Cr3Si-type Nb$_3$Rh by MACE-MPA-0 (machine-learned potential) => average volume per atom 17 A^3/atom [lab value: volume = 16.73 Å³/atom (diffraction)]
CoPdNi$_6$ intermetallic in Cmmm by r2SCAN+rVV10 => average DOS within approximately ±0.4 eV of the Fermi level 1.036 states/eV per atom, spin polarisation near the Fermi level -72.89 %, largest local magnetic moment (spin contribution) 2.001 μB
Ge7S2Se2Te3 in Cm, neutral Se vacancy (site 1 of 2), 56-atom cell, from the pure elements by PBEsol => ΔE$_f$ 2.4 eV
yttrium nickel germanide YNi$_2$Ge, (10$\bar{1}$0)-oriented slab, approximately 10 Å thick, indexed in the ordered unit cell, with Co on the outermost Ni sites by r2SCAN => net magnetization 0.3 Bohr magnetons per atom
In$_2$Ga$_4$BP$_7$ in Cm, neutral $\mathrm{Ga_{In}}$ defect (site 1 of 2), 28-atom simulation cell, with respect to the elemental phases by MACE-MPA-0 (machine-learned potential) => ΔE$_f$ -0.4 eV
Y3CuAl3Si2 in P-62m by PET-OMAD-S (machine-learned potential) => formation energy per atom -0.7 eV per atom
pyrite-type GeN2 in Pa-3, (110) surface, 6.6 Å film by PBEsol => E$_{surf}$ 2.5 J/m2
Nb4MoCN4 in P3m1, neutral Nb-on-Mo antisite, 40-atom cell, from the pure elements by r2SCAN => ΔE$_f$ -1.0 eV
yttrium rhodium phosphide YRh$_3$P in I4mm, (100) surface plane, slab thickness = 3.9 Å by r2SCAN => work function Φ 4.1 eV
Ti2PdPt in C2/m by mBEEF (remark: doubtful: it includes the strain energy of another functional's geometry) => mixing energy relative to TiPt and TiPd in the Pmma structure -10.95 meV/atom
Zr2Ni2GeSb in I-42d, (110) surface, 8.4 Å film by HSE06 => average DOS within approximately ±0.2 eV of the Fermi level 0.392 states/eV per atom
Zr3CAs in Cmcm, (110) surface, 13.3 Å film by HISS => work function Φ 3.5 eV